First-principles data

Task: estimate the MACE-MPA-0 (machine-learned potential) result for In2GaSb3 (Imm2).
Answer: elastic Debye temperature θD 198.7 K

Task: estimate the revPBE result for CuGaOSe (R3m).
Answer: density of states within about 0.2 eV of the Fermi energy 0.390 states/eV per atom and average electron speed at the Fermi level 3.009 10⁵ m/s

Task: estimate the PBEsol result for zirconium(III) nitride (P63/mmc, No. 194) (at the lattice parameters of NbN).
Answer: C13 276.8 GPa, C33 724.5 GPa, C44 191.8 GPa, isotropic Poisson ratio (VRH) 0.286, polycrystalline longitudinal sound velocity 9.120 km/s and polycrystalline transverse sound velocity 4.993 km/s
Experiment gives unstrained ZrN (Fm-3m) a Poisson's ratio of 0.25.

Q: What does PBE give for ZrMo2O8 (C2/c) (-1% uniaxial strain along [100])?
A: The computed energy band gap is 2.8 eV.

Q: What does PET-OMat-S (machine-learned potential) give for Hf2Ta3C5 (R-3m, No. 166)?
A: The E_f is -0.8 eV per atom.

Task: estimate the r2SCAN+rVV10 result for ZnHgI4 (P-4m2, No. 115).
Answer: electron effective mass 0.26 mₑ

Q: What does revPBE give for cubic perovskite lead(II) zirconate?
A: The computed energy band gap is 2.4 eV.

Task: estimate the PBEsol result for Ru3Co2Ga5 (R-3m, No. 166) (remark: doubtful).
Answer: density of states within about 0.2 eV of the Fermi energy 0.581 states/eV per atom

Q: What does SevenNet-0 (machine-learned potential) give for Ti4MoCN4 (Imm2) (+2.25% uniaxial strain along [010], other dimensions held)?
A: The energy relative to the unstrained structure is 7.639 meV per atom and the σ (uniaxial, tension positive) is 10.60 GPa.

Task: estimate the PBE result for In2Ga3AlP6 (Cm).
Answer: reciprocal of the direction-averaged inverse hole effective mass 0.202 mₑ

Q: What does B3PW91 give for Tl3SbTe3 (R3m, No. 160)?
A: The computed smallest direct gap is 1.468 eV.

Q: What does SevenNet-l3i5 (machine-learned potential) give for BaSrTa2O6 (P4/mmm, No. 123)?
A: The GH is 68.97 GPa, the Young's modulus E in the Hill approximation is 183.7 GPa, the C11 is 344.0 GPa, the C12 is 102.5 GPa, the C13 is 99.85 GPa and the C33 is 345.5 GPa.

Task: estimate the r2SCAN+rVV10 result for marcasite-type RuSb2 (Pnnm).
Answer: bulk modulus B0 131 GPa

Q: What does PBEsol give for TaNbSi2C4 (P3m1, No. 156) (20% unlike-species pairs, P3m1 ordering)?
A: The E_f is 0.0 eV per atom.

Task: estimate the r2SCAN+rVV10 result for Cu4AlSi (P-6m2, No. 187).
Answer: computed energy band gap 0.0 eV

Task: estimate the PBEsol result for W6MoN7 (P-6m2) (+1% biaxial strain in the (11-20) plane).
Answer: V/N 10 Å³ per atom

Q: What does LDA give for Al2PdAu (Fm-3m, No. 225)?
A: The lowest optical-branch frequency at the BZ center (negative for an imaginary mode) is 89.04 cm-1.

Q: What does PBE+D3 give for dicopper tin trisulfide (Cc, No. 9) (ε_biax = +1.6% in the (100) plane)?
A: The V/N is 21 Å³ per atom.
Measurements on unstrained Cu2SnS3 (Cc) find a volume of 20.06 Å³/atom (293 K, diffraction).

Task: estimate the PBEsol result for La2YLuO6 (P3m1) (-3% biaxial strain in the (0001) plane, other dimensions held).
Answer: electron effective mass 1.37 mₑ

Task: estimate the SevenNet-0 (machine-learned potential) result for InGaAlP3 (Imm2).
Answer: E_f -0.4 eV per atom

Task: estimate the r2SCAN result for In2GaAlP4 (P-4m2, No. 115) (ε_biax = +1% in the (001) plane).
Answer: out-of-plane strain normal to (001) -1.009 %

Task: estimate the SCAN result for NbPtSi2 (Pmmm, No. 47) (remark: doubtful: it includes the strain energy of another functional's geometry).
Answer: E_f -0.5 eV per atom

Q: What does r2SCAN+SOC give for AuGa3 (Pm-3n, No. 223)?
A: The V/N is 18 Å³ per atom.

Q: What does PET-OMat-S (machine-learned potential) give for RbNaO (P4/nmm, No. 129) (at a pressure of 3 GPa)?
A: The V/N is 21 Å³ per atom.